First-principles data

## Ba2AlTaO6 (Fm-3m)
r2SCAN results
computed minimum direct energy gap: 4.14 eV

## Mg2VN3 (Cc)
PBEsol results
computed minimum direct energy gap: 1.63 eV

## monoclinic ordered TeI0.5Br0.5 (C2/m)
HSE06+D3 results
computed minimum direct energy gap: 1.46 eV
mass density: 5.82 g cm⁻³

## tetragonal BaSnTeS (P4/nmm)
HSE06 results
computed minimum direct energy gap: 0.98 eV

## inverse perovskite Ba3GeO (Pnma)
r2SCAN+rVV10 results
computed minimum direct energy gap: 0.45 eV
experimental value: optical gap 0.58 eV (at an unstated temperature, by diffuse reflectance, on a polycrystal)

## rhombohedral intermetallic Ti2Ir2ZnSn2 (R3m)
HSE06 results
computed minimum direct energy gap: 1.09 eV

## orthorhombic thallium copper thorium selenide (TlCuThSe3) (Cmcm)
HSE06 results
computed minimum direct energy gap: 2.42 eV

## monoclinic potassium copper telluride (KCu3Te2) (C2/m)
HSE06 results
computed minimum direct energy gap: 1.17 eV

## monoclinic NbO2F (Cc)
r2SCAN+rVV10 results
computed minimum direct energy gap: 3.05 eV
experimental value: NbO2F (alloy, Pm-3m): band gap 3.29 eV (UV-vis diffuse reflectance)

## rhombohedral lead indium bromide (PbInBr3) (R-3)
HSE06 results
computed minimum direct energy gap: 3.22 eV

## tetragonal ordered CuIn0.5Ga0.5S2 (I-4)
HSE06 results
computed minimum direct energy gap: 1.67 eV

## trigonal Ba2OF2 (P-3m1)
HSE06 results
computed minimum direct energy gap: 5.11 eV

## tetragonal Cs2SnBr2Cl2 (I4/mmm)
HSE06 results
computed minimum direct energy gap: 2.00 eV

## trigonal barium lead fluoride (BaPb2F6) (P-3m1)
HSE06 results
computed minimum direct energy gap: 6.14 eV

## layered perovskite Ca3Ti2O7
HSE06 results
computed minimum direct energy gap: 4.10 eV
experimental value: band gap 3.94 eV (single crystal, 300 K, optical absorption)

## Na2MgSn5 (I-42d)
r2SCAN results
computed minimum direct energy gap: 1.05 eV